First-principles data

Hg$_{6}$LuCa in P$\bar{6}$m2; r²SCAN; volume: 23.4 Å³ per atom
ZnAg$_{2}$GeTe$_{4}$ in I$\bar{4}$; r2SCAN+rVV10; volume: 30.0 Å³ per atom
Ba$_{4}$O$_{3}$ in R$\bar{3}$m; r2SCAN+rVV10; volume: 25.8 Å³ per atom
PbCa$_{2}$Ge$_{2}$ in P4/mbm; r²SCAN; volume: 25.5 Å³ per atom
Ga$_{2}$SbS$_{4}$ in P4/nnc; r2SCAN+rVV10; volume: 23.4 Å³ per atom
MnZn$_{3}$S$_{4}$ in I$\bar{4}$2m; r2SCAN+U; volume: 20.3 Å³ per atom
Bi2MgTe4 in R-3m; rev-vdW-DF2; volume: 32.5 Å³ per atom
spinel Y2CdS4 in Fd-3m; r²SCAN; volume: 25.4 Å³ per atom
Fe$_{2}$Ba$_{3}$O$_{6}$ in R$\bar{3}$; r²SCAN; volume: 18.3 Å³ per atom
RuScB$_{4}$ in Cmmm; r²SCAN; volume: 9.4 Å³ per atom
Y2Cu2Hg in Cmmm; r²SCAN; volume: 20.9 Å³ per atom
VZrO$_{4}$ in C2/c; r2SCAN+U; volume: 10.4 Å³ per atom
BaFeS$_{2}$O$_{8}$ in P$\bar{1}$; r2SCAN+U; volume: 13.7 Å³ per atom
MgGa2SnN4 in Pc; r²SCAN; volume: 12.6 Å³ per atom
Mn$_{2}$RaP$_{2}$ in I4/mmm; r²SCAN; volume: 22.2 Å³ per atom
CsInI2 in R-3m; r2SCAN+rVV10; volume: 48.4 Å³ per atom
Sc$_{5}$SiTe$_{5}$ in C2/m; r²SCAN; volume: 26.5 Å³ per atom
tetragonal double perovskite GaSr$_{2}$SbO$_{6}$; r2SCAN+U; volume: 12.2 Å³ per atom
Pt$_{2}$Ac$_{5}$O$_{12}$ in C2/m; r²SCAN; volume: 16.8 Å³ per atom
TiMnLu$_{2}$O$_{6}$ in P2$_{1}$/c; r2SCAN+U; volume: 11.4 Å³ per atom
Bi$_{3}$SnZnLa$_{2}$ in P$\bar{4}$m2; r2SCAN+rVV10; volume: 29.9 Å³ per atom
HfPtSn in F-43m; r2SCAN+rVV10; volume: 21.1 Å³ per atom [measured: volume = 20.94 Å³/atom (diffraction)]
MgCaS$_{2}$ in R$\bar{3}$m; r2SCAN+rVV10; volume: 20.1 Å³ per atom
HgCa$_{3}$O$_{4}$ in Pmmn; HSE; volume: 16.4 Å³ per atom
In$_{2}$TeSe$_{2}$ in I4$_{1}$md; r2SCAN+rVV10; volume: 33.9 Å³ per atom
RbCsO$_{2}$ in P$\bar{6}$2m; r2SCAN+rVV10; volume: 22.1 Å³ per atom
CuKSe in P6$_{3}$/mmc; r2SCAN+rVV10; volume: 23.6 Å³ per atom [measured: volume = 24.06 Å³/atom (diffraction)]
GaFeBi$_{2}$O$_{6}$ in R3; r2SCAN+U; volume: 12.4 Å³ per atom
SbSe$_{2}$ in C2/m; r²SCAN; volume: 28.9 Å³ per atom
Ta2AlC MAX phase in P63/mmc; r²SCAN; volume: 14.3 Å³ per atom
OsSbSe in P2$_{1}$/c; r2SCAN+rVV10; volume: 19.9 Å³ per atom
Sn$_{4}$Na$_{3}$S$_{8}$ in C2/m; r2SCAN+rVV10; volume: 22.3 Å³ per atom